GdRh3Si7 (space group R-3c, no. 167)
functional: PBE+U
lattice parameter a: 7.645 angstrom
unit cell dimension c: 20.04 angstrom

epsilon-indium(II) selenide
functional: PBE+D3(BJ)
lattice parameter a: 4.038 angstrom
unit cell dimension c: 16.61 angstrom
density ρ: 5.487 g cm⁻³
average distance from each atom to its closest neighbor: 2.662 angstrom
shortest distance between indium and a neighbouring atom: 2.662 angstrom
measured: a = 4.005, c = 16.64 Å (X-ray diffraction); InSe (phase not stated): density 5.56 g/cm³

LuPtSn (space group P-62m, no. 189), (0001) biaxial strain, ε = +2%
functional: r²SCAN
lattice parameter a: 7.554 angstrom
unit cell dimension c: 3.829 angstrom
density ρ: 12.87 g cm⁻³
average distance from each atom to its closest neighbor: 2.856 angstrom
shortest bond length from Lu to its first coordination sphere: 2.999 angstrom
longest Lu bond length in the first coordination shell: 3.278 angstrom
measured: unstrained LuPtSn (Fe2P type, P-62m): a = 7.382, c = 3.902 Å

AgPbCrF6 (space group P-31c, no. 163)
functional: PBE+U
lattice parameter a: 5.866 angstrom
unit cell dimension c: 9.944 angstrom

21R-carborundum, (0001) biaxial strain, ε = -2%
functional: PBEsol
lattice parameter a: 3.019 angstrom
unit cell dimension c: 53.13 angstrom
density ρ: 3.334 g cm⁻³
average distance from each atom to its closest neighbor: 1.859 angstrom
shortest bond length from Si to its first coordination sphere: 1.858 angstrom
longest Si bond length in the first coordination shell: 1.888 angstrom
measured: unstrained SiC (21R, R3m): a = 3.08, c = 52.89 Å; unstrained SiC (alpha, wurtzite, P63mc): density 3.21 g/cm³ (300 K)

CoNiGeSi (space group P21)
functional: PBE
lattice parameter a: 4.576 angstrom
b-axis length: 4.554 angstrom
unit cell dimension c: 4.585 angstrom
density ρ: 7.591 g cm⁻³
average distance from each atom to its closest neighbor: 2.369 angstrom
β angle of the conventional unit cell: 90.51 °

LiScCoF6 (space group P42nm, no. 102)
functional: PBE+U
lattice parameter a: 4.797 angstrom
unit cell dimension c: 9.464 angstrom

CaBe3Co (space group Cmcm)
functional: PBE
lattice parameter a: 5.751 angstrom
b-axis length: 8.495 angstrom
unit cell dimension c: 5.456 angstrom

Cr2PI (space group Pmn21, no. 31), +1% uniaxial deformation along [001]
functional: PBE
lattice parameter a: 3.759 angstrom
b-axis length: 6.671 angstrom
unit cell dimension c: 6.379 angstrom
density ρ: 5.436 g cm⁻³
average distance from each atom to its closest neighbor: 2.562 angstrom
shortest bond length from Cr to its first coordination sphere: 2.407 angstrom

Zr2HfTiO8 (space group Immm, no. 71), (001) biaxial strain, ε = -0.8%
functional: PBEsol
lattice parameter a: 6.269 angstrom
b-axis length: 6.697 angstrom
unit cell dimension c: 6.790 angstrom
density ρ: 6.253 g cm⁻³
average distance from each atom to its closest neighbor: 2.001 angstrom
shortest bond length from Zr to its first coordination sphere: 2.054 angstrom

TaW3S8 (space group Cm, no. 8), (100) biaxial strain, ε = +2%
functional: PBE+D3(BJ)
lattice parameter a: 11.93 angstrom
b-axis length: 3.263 angstrom
unit cell dimension c: 11.32 angstrom
density ρ: 7.551 g cm⁻³
average distance from each atom to its closest neighbor: 2.422 angstrom
shortest bond length from Ta to its first coordination sphere: 2.449 angstrom

NdZn2Si2 (space group I4/mmm, no. 139), at p = 8 GPa
functional: PBEsol
lattice parameter a: 3.952 angstrom
unit cell dimension c: 10.25 angstrom
density ρ: 6.871 g cm⁻³
average distance from each atom to its closest neighbor: 2.494 angstrom
shortest bond length from Zn to its first coordination sphere: 2.431 angstrom
longest Zn bond length in the first coordination shell: 2.431 angstrom

NaSbSeTe, two-dimensional structure, uniaxial strain of -2.4% parallel to the shortest primitive vector
functional: PBEsol
lattice parameter a: 4.126 angstrom
b-axis length: 4.318 angstrom
average distance from each atom to its closest neighbor: 2.741 angstrom
vertical distance between the top and bottom atoms: 9.589 angstrom
shortest bond length from Na to its first coordination sphere: 2.986 angstrom
longest Na bond length in the first coordination shell: 3.300 angstrom

TiGeSi2O8 (space group P3m1), at 10 GPa
functional: r²SCAN
lattice parameter a: 5.272 angstrom
unit cell dimension c: 9.073 angstrom
density ρ: 2.317 g cm⁻³
average distance from each atom to its closest neighbor: 1.626 angstrom
shortest bond length from Si to its first coordination sphere: 1.580 angstrom
longest Si bond length in the first coordination shell: 1.596 angstrom

SnSi3O8 (space group C2, no. 5), (001) biaxial strain, ε = -3.6%
functional: PBEsol
lattice parameter a: 6.959 angstrom
b-axis length: 6.922 angstrom
unit cell dimension c: 7.252 angstrom
density ρ: 3.146 g cm⁻³
average distance from each atom to its closest neighbor: 1.653 angstrom
shortest bond length from Sn to its first coordination sphere: 1.942 angstrom

Ni6InAs (space group P4/mmm, no. 123), (001) biaxial strain, ε = -1.5%
functional: PBE
lattice parameter a: 3.616 angstrom
unit cell dimension c: 7.432 angstrom
density ρ: 9.258 g cm⁻³
average distance from each atom to its closest neighbor: 2.524 angstrom
shortest bond length from In to its first coordination sphere: 2.557 angstrom
longest In bond length in the first coordination shell: 2.674 angstrom